Simulation summary

compound  symmetry  case  theory  remark  volume [Å³ per atom]  measured
orthorhombic BaSc2Zn2  Cmmm, No. 65  -  HSE12s  -  28  -
hexagonal TiNbSiC  P6_3mc, No. 186  -  HSE06  -  13  -
RbMg4Sb3  P4/mmm  -  PBEsol  -  30  -
triclinic ordered TaAs0.5P1.5  P1, No. 1  -  PET-OMAD-S (machine-learned potential)  -  16  -
hexagonal Mn3Ge  -  -  HSE06  -  17  -
orthorhombic La3Y3In3Mg2Al  Imm2, No. 44  -  HSE06  -  28  -
rhombohedral Si5C3  R3m, No. 160  +1% axial strain in the [0001] direction  HSE12s  -  12  -
alpha-cristobalite SiO2  P4_12_12, No. 92  +1% (110) biaxial strain  non-SCC DFTB (tight binding)  -  14  unstrained SiO2 (P41212): volume 14.27 Å³/atom (diffraction)
Y2Si3Ge  C2221  -  PET-OMAD-S (machine-learned potential)  -  19  -
monoclinic NbV3Pd8  C2/m, No. 12  -  r²SCAN  -  14  -
rhombohedral ordered Sn0.75Ge0.25Te  R3m, No. 160  -  PBEsol  -  30  -
tetragonal ordered Mg0.5Zn0.5Se  P-4m2, No. 115  superlattice, 1/1 stacking  LDA  -  23  -
Sc2AuAl  P4/mmm  -  PET-OMat-S (machine-learned potential)  -  20  -
MgCd3Zn3Te7  R3m  -  PET-OMat-S (machine-learned potential)  -  33  -
cubic Ba2RuTlO6  Fm-3m, No. 225  -  optB88-vdW  not the ground state  15  -
tetragonal Zr2Si  I4/mcm, No. 140  -  PET-MAD-S 1.6 (machine-learned potential)  -  20  volume 19.29 Å³/atom (diffraction)